First-principles data

Compound & Symmetry & Case & experimental value & Functional & Remark & Result \\
\hline
VPO₄F & P-1 & - & - & r2SCAN+rVV10 & - & computed largest E_g near the Fermi energy 1.146 eV; computed occupied-unoccupied gap 0.776 eV \\
YSc6InN8 & P4/mmm & neutral In-on-Sc antisite (site 2 of 3), 32-atom cell & - & AK13 & doubtful & computed largest E_g near the Fermi energy 0.982 eV \\
InAl2P3 & R3 & neutral P vacancy (site 3 of 4), 48-atom cell & - & GGA-PBEsol & - & computed largest E_g near the Fermi energy 1.002 eV; computed occupied-unoccupied gap 0.000 eV \\
beta-KSiH3 & Pnma & - & - & HSE & - & computed largest E_g near the Fermi energy 3.303 eV; computed occupied-unoccupied gap 3.303 eV \\
2H-AgAlO₂ & - & - & AgAlO2 (Pna21): optical gap = 2.8 eV (give or take 0.1, at an unstated temperature, by diffuse reflectance, on a powder) & LC-ωPBE & - & computed largest E_g near the Fermi energy 8.453 eV; computed occupied-unoccupied gap 8.453 eV \\
LiMgFeO3 & C2 & neutral Mg vacancy, 36-atom cell & - & GW (G0W0@r2SCAN) & - & computed largest E_g near the Fermi energy 1.518 eV; computed occupied-unoccupied gap 1.518 eV \\
SrLa2HfO6 & R3 & N substituting for O (next to 1 Hf, 2 La and 1 Sr), 1 in 18 & - & GGA-PBEsol & - & computed largest E_g near the Fermi energy 2.845 eV; computed occupied-unoccupied gap 0.512 eV \\
Sb₂AsS₂ & C2/m & ruthenium atom occupying a sulfur lattice site (Ru_S) (3-fold site), 1/12 substitution & - & r2SCAN+rVV10+SOC & - & computed largest E_g near the Fermi energy 0.277 eV; computed occupied-unoccupied gap 0.277 eV \\
wolframite-type GaTaO₄ & - & iridium atom occupying a tantalum lattice site (Ir_Ta), 1/4 substitution & undoped GaTaO4 (P2/c): band gap = 4.61 eV (powder, diffuse reflectance) & HSE & - & computed largest E_g near the Fermi energy 1.803 eV; computed occupied-unoccupied gap 1.286 eV; total magnetization of the cell 2 Bohr magnetons; maximum local spin moment 0.996 Bohr magnetons \\
Ag₂Ga₂S₃Te & C2 & phosphorus atom occupying a sulfur lattice site (P_S) (site 1 of 2), 1/12 substitution & - & r²SCAN & - & computed largest E_g near the Fermi energy 1.061 eV; computed occupied-unoccupied gap 0.000 eV \\
Ge₈S₃Se₄Te & Pm & neutral germanium-site vacancy (V_Ge) (site 4 of 8), 32-site supercell & - & HSE & - & computed largest E_g near the Fermi energy 0.649 eV; computed occupied-unoccupied gap 0.582 eV \\
Na₂BaMgP₂O₈ & P-3 & - & - & HSE & - & computed largest E_g near the Fermi energy 7.092 eV; computed occupied-unoccupied gap 7.092 eV \\